Calculated properties

[r²SCAN+SOC] A15 Nb3In, at 3 GPa: theoretical band gap = 0.00 eV [observed: Nb3In (Pm-3n) at ambient pressure: band gap 0 eV (a metal, no gap)]
[M06-SX] hexagonal CaO (quicklime) [#194]: theoretical band gap = 4.41 eV [observed: CaO (Fm-3m): band gap 6.9 eV (direct, from optical data)]
[MS-PBEl] tetragonal RbCuS [#139], started as I-4m2: theoretical smallest direct gap = 2.067 eV
[PBEsol] tetragonal BaRhIrGa2 [#119]: resistivity at 300 K = 34.8 μΩ cm
[SCAN] trigonal PbCd3S2Te2 [#156], on the lattice of HgCd3S2Te2: theoretical smallest direct gap = 0.969 eV
[PET-OMat-S (machine-learned potential)] tetragonal Ti2Pd2Cu2InAl [#115] (remark: without LO-TO splitting): highest zone-center phonon = 286 cm-1
[r²SCAN+D3(BJ)-ATM] rhombohedral CdHgZn2Se4 [#160]: volume = 25.5 Å³/atom
[LDA] rhombohedral Cs2Na2HgAs2 [#166]: formation energy = -0.48 eV/atom
[PET-MAD-S 1.6 (machine-learned potential)] tetragonal HfZrO4 (HZO) [#119], +0.75% biaxial strain in the (001) plane: mean lattice thermal conductivity at 300 K = 11.94 W/(m K), lattice thermal conductivity across the c axis at 300 K = 14.91 W/(m K), lattice thermal conductivity along the c axis at 300 K = 5.990 W/(m K), mean lattice thermal conductivity at 300 K with a single isotope of each element = 12.01 W/(m K)
[r2SCAN] orthorhombic KCd2InSe2S2 [#42] (remark: without LO-TO splitting): highest zone-center phonon = 322 cm-1
[PBEsol] SrAuCuGe2 [I-4m2]: lowest optical phonon at the zone centre (negative if imaginary) = 23.67 cm⁻¹
[HSE06] hexagonal NbMoS2Se2 [#187]: theoretical band gap = 0.00 eV